DFT results

* Mg3SSeTe [Imm2]: DFT-PBE volume 27.8 Å³/atom
* cadmium metagermanate ilmenite [R-3]: MACE-MPA-0 (machine-learned potential) volume 11.8 Å³/atom; vs measured: CdGeO3 (C2/c): volume 13.41 Å³/atom (diffraction)
* In2Al3As4Sb [R3m], under uniaxial strain of +0.8% in the [11-20] direction: MACE-MPA-0 (machine-learned potential) volume 26.9 Å³/atom
* Mg3S2Se [P3m1]: DFT-r2SCAN volume 23.8 Å³/atom